First-principles data

When a (110) slab of intermetallic PdZn8 [I4/mmm, no. 139] (thickness t = 11.5 Å) is calculated with r²SCAN, the WF is 4.4 eV.

We ran PET-OMat-S (machine-learned potential) on a neutral Te vacancy in SnTe2 [P-3m1] (27-atom cell, Te-rich) (remark: doubtful: it relaxed to a cell whose proportions differ from the given one's by over 8%) and found that its E_f is 0.4 eV.

When a (110) slab of intermetallic TiTaCo2 [P4/mmm, no. 123] (thickness t = 6.0 Å) is calculated with r²SCAN, the electronic DOS in a window of about ±0.2 eV centered on the Fermi energy is 0.995 states/eV per atom.

When Pt substituting for Ag (next to 5 Ag, 4 Sc and 1 Ti) in ScTiAg4 [P4/mmm] (1 in 16) is calculated with r²SCAN, the unit-cell parameter a is 3.455 Å, the unit-cell parameter c is 8.853 Å, the ⟨d⟩ from the doped site to its 10 NNs is 2.858 Å and the relative change in volume per atom is -0.597 %.

When a (110) film of intermetallic MgMnAu2 (ca. 9 Å thick) is calculated with HSE06, the calculated energy band gap is 0.0 eV.

We ran r2SCAN+SOC on a neutral missing tellurium atom (v_{Te}) (site 1 of 6) in HfZrTiTe6 (hafnium zirconium titanium telluride) [P3m1, no. 156] (36-atom simulation cell) and found that its electronic DOS in a window of about ±0.4 eV centered on the Fermi energy is 0.438 states/eV per atom.

When a tin-on-germanium substitution (Sn_{Ge}) (site 2 of 5) in Ge5Si2C9 [P1, no. 1] (1 out of 15) is calculated with r²SCAN, the electronic DOS in a window of about ±0.4 eV centered on the Fermi energy is 0.146 states/eV per atom.

We ran PBEsol on a (110) slab of intermetallic Mn3FeNi2 [P4/mmm, no. 123] (thickness t = 6.0 Å) (remark: doubtful) and found that its mean nearest-neighbour distance is 2.387 Å, its slab thickness d between the centres of the outermost atoms is 4.264 Å and its min. internuclear distance is 2.270 Å.

We ran r²SCAN on a (010) slab of Pd5Te (palladium telluride) [C2/m, no. 12] (thickness t = 4.0 Å) and found that its γ_surf is 1.4 J/m^2.

We ran HSE06 on a (11-20) slab of ordered In0.5Al0.5Se [R3m, no. 160] (thickness t = 7.4 Å) and found that its VBM depth below vacuum is 5.7 eV.

We ran HISS on a (001) slab of ordered Sn0.25Ge0.75 [Cmcm, no. 63] (4.2 Å thick hydrogen-passivated film) (remark: doubtful: this k-mesh is coarse for a metal) and found that its VBM depth below vacuum is 5.4 eV.

We ran HSE06+D3(BJ) on a neutral missing gallium atom (v_{Ga}) (site 1 of 2) in ordered In0.75Ga0.25Se [P1, no. 1] (32-atom simulation cell) and found that its calculated largest gap near EF is 1.036 eV and its calculated occupied-unoccupied gap is 0.000 eV.

We ran r²SCAN on Sc2PSe [R-3m] and found that its calculated energy band gap is 0.0 eV.

We ran PBEsol on a neutral Ag-on-Cu antisite in AgCu2BiF8 [I422] (24-atom cell) and found that its total spin magnetic moment of the cell is 2 μ_B and its highest spin magnetic moment among all atomic sites is 0.682 μ_B.

When a neutral missing lutetium atom (v_{Lu}) (next to 2 S and 4 Se) in ordered LuSe0.75S0.25 [Pm-3m, no. 221] (32-atom simulation cell) is calculated with r²SCAN, the electronic DOS in a window of about ±0.4 eV centered on the Fermi energy is 0.405 states/eV per atom.

When In3Se2S2 [C2/m, no. 12] is calculated with PBEsol, the electronic DOS in a window of about ±0.2 eV centered on the Fermi energy is 0.184 states/eV per atom.

We ran HSE12 on a (010) slab of ordered In0.2Al0.8As0.4Sb0.6 [Cm, no. 8] (thickness t = 8.5 Å) and found that its calculated Eg (direct) is 1.948 eV.

We ran BEEF-vdW on a neutral nickel interstitial (Ni_{i}) in NiCuTe (nickel copper telluride) [F-43m, no. 216] (supercell size: 24 atoms, reference: pure elements) (remark: doubtful: it includes the strain energy of another functional's geometry) and found that its E_f is 0.7 eV.

We ran MS0 on a (100) slab of intermetallic CaMgGa2Al [I-4m2, no. 119] (thickness t = 10.6 Å) and found that its WF is 3.9 eV.

When WO2 (tungsten oxide) [Fddd, no. 70] is calculated with r²SCAN, the mean atomic volume is 11 A^3/atom. When WO2 (P21/c) is measured, the volume is 11.09 Å³/atom (diffraction).

When a carbon-on-nitrogen substitution (C_{N}) (site 3 of 3) in Ga4Al2N5P [R3, no. 146] (1 out of 10) is calculated with MACE-MPA-0 (machine-learned potential), the substitutional energy is 2.4 eV.

When the (11-20) surface of SrCaCu2P2 [P-3m1] (8.0 Å film) is calculated with N12, the calculated Eg (direct) is 0.777 eV.

We ran HSE06 on a (110) slab of intermetallic MnAu8Cu2 [C2/m, no. 12] (thickness t = 7.7 Å) and found that its calculated energy band gap is 0.0 eV.

When a (110) slab of intermetallic Ti4TaAl5 [P4/mmm, no. 123] (thickness t = 7.9 Å) is calculated with AM05 (remark: doubtful: it includes the strain energy of another functional's geometry), the γ_surf is 2.0 J/m^2.